| formula | symmetry | case | measured | method | remark | E_f [eV/atom] |
|---|---|---|---|---|---|---|
| orthorhombic I4Br3F | Imm2, no. 44 | - | - | PET-MAD-S 1.6+D3(BJ) (machine-learned potential) | - | -0.53 |
| BeZnSe2 | Pna21 | - | - | r2SCAN+D3(BJ) | doubtful: it includes the strain energy of another functional's geometry | -0.86 |
| orthorhombic Pb2HgSnS4 | Pmm2, no. 25 | - | - | SCAN+rVV10 | doubtful: it includes the strain energy of another functional's geometry | -0.41 |
| tetragonal CsRbH2I4 | I422, no. 97 | - | - | DFT (r2SCAN) | - | -1.01 |
| hexagonal Lu2TeSeH2 | P-6m2, no. 187 | 1:1 superlattice | - | DFT (r2SCAN) | - | -1.37 |
| phase III KNO3 | - | - | KNO3 (Pnma): formation enthalpy = -494.5 kJ/mol (298.15 K, National Bureau of Standards evaluation of thermochemical measurements) | DFT (LDA) | doubtful: it includes the strain energy of another functional's geometry | -1.30 |
| hexagonal PtCuAl2 | P-6m2, no. 187 | - | - | SOGGA11 | - | -0.48 |
| Ba3SrTaNbO9 | P3m1 | - | - | MACE-MPA-0 (machine-learned potential) | - | -3.06 |
| orthorhombic BeSnPAs | I2_12_12_1, no. 24 | - | - | PET-MAD-S 1.6 (machine-learned potential) | - | -0.27 |
| trigonal In4NP2Bi | P3m1, no. 156 | - | - | PET-MAD-S 1.6 (machine-learned potential) | - | -0.02 |
| triclinic CuC2NH2Br | P-1, no. 2 | - | - | PBEsol+D3 | - | -0.12 |
| TlScF6 | R-3 | - | - | rMS-RPBEl | doubtful: it includes the strain energy of another functional's geometry | -2.67 |
| hexagonal SrAuAs | P6_3/mmc, no. 194 | - | - | MS-B86bl | - | -0.98 |
| monoclinic YInGaAlSb4 | Pm, no. 6 | - | - | DFT (PBEsol) | - | -0.15 |
| MoCdInF6 | P312 | - | - | DFT (r2SCAN) | - | -2.33 |
| orthorhombic CdZn3S2Se2 | Amm2, no. 38 | - | - | hybrid DFT (HSE06) | - | -0.86 |